* Ga₃B₂Bi₅ (I-4m2): PET-OMAD-S (machine-learned potential) (remark: without LO-TO splitting) highest-frequency Γ mode without LO–TO splitting 443 cm⁻¹
* SnBi₂Se₂Te₂ (R3m), under biaxial strain of -0.8% in the (0001) plane: rVV10 lowest optical phonon frequency at Γ (imaginary shown as negative) 30.36 cm⁻¹
* BeSnPAs (I2₁2₁2₁): r2SCAN lowest optical phonon frequency at Γ (imaginary shown as negative) 93.60 cm⁻¹, Tr(κL)/3 at 300 K 24.31 W/mK, mean κ_lat of the monoisotopic crystal at T = 300 K 26.28 W/mK
* SiGe₇ (Pmm2): PET-OMat-S (machine-learned potential) Tr(κL)/3 at 300 K 34.47 W/mK, mean κ_lat of the monoisotopic crystal at T = 300 K 38.22 W/mK
* InAl₃Sb₂As₂ (Cm), under biaxial strain of -0.8% in the (010) plane: PBEsol lowest optical phonon frequency at Γ (imaginary shown as negative) 33.67 cm⁻¹
* Zn₇Rh₂ (P-31m): PBEsol bulk modulus B0 127 GPa
* PtAu (P4/nmm): WC (remark: doubtful: it includes the strain energy of another functional's geometry) ΔEf 0.0 eV per atom
* PdAlTe₄ (C2/m), under biaxial strain of -0.8% in the (001) plane: PET-OMAD-S (machine-learned potential) (remark: without LO-TO splitting) highest-frequency Γ mode without LO–TO splitting 261 cm⁻¹
* L12 Fe3Ga (Pm-3m), +1.5% shear strain between [001] and [110]: r2SCAN DOS near EF (about ±0.2 eV) 0.392 states/eV per atom, mean Fermi velocity ⟨vF⟩ 3.581 10⁵ m/s, spin polarization near EF -42.75 %, largest single-site spin moment (m_max) 2.589 μ_B, strain energy per atom 1.112 meV per atom, shearing stress 1.965 GPa; vs experimental value: unstrained Fe3Ga (Fm-3m): ordered moment = 2.18 μB (for Fe, 298 K, site D)
* SrAl₂O₄ (Pnma), at 5 gigapascals: vdW-DF3-opt1 V/N 10 A^3/atom; vs experimental value: SrAl2O4 (P21) at ambient pressure: volume = 13.71 Å³/atom (diffraction)
* ZnSnAs₂ (P-4m2), constrained to the ZnSnP₂ lattice: PBEsol (remark: doubtful: the gap is so narrow that the bands may be crossed or inverted) calculated minimum direct band gap 0.194 eV; vs experimental value: unstrained ZnSnAs2 (I-42d): band gap = 0.65 eV
* TiTe₃ (P4/mmm): LDA ΔEf 0.0 eV per atom
* YAgTe₂ (C2/m): EV93 relative permittivity εr (electronic contribution, averaged over directions) 11.90, polarization-averaged long-wavelength refractive index 3.450
* HfNi₄ (I4/m), constrained to the TaNi₄ lattice: HSE06 (remark: without LO-TO splitting) highest-frequency Γ mode without LO–TO splitting 261 cm⁻¹
* Ta₂FeCoNi₄ (Cmmm): AM05 DOS near EF (about ±0.4 eV) 0.882 states/eV per atom, spin polarization near EF -40.29 %, largest single-site spin moment (m_max) 1.624 μ_B
* Fr₂Ga₂P₂O (C2/m), constrained to the Fr₂Ga₂As₂O lattice: r2SCAN (remark: without LO-TO splitting) highest-frequency Γ mode without LO–TO splitting 590 cm⁻¹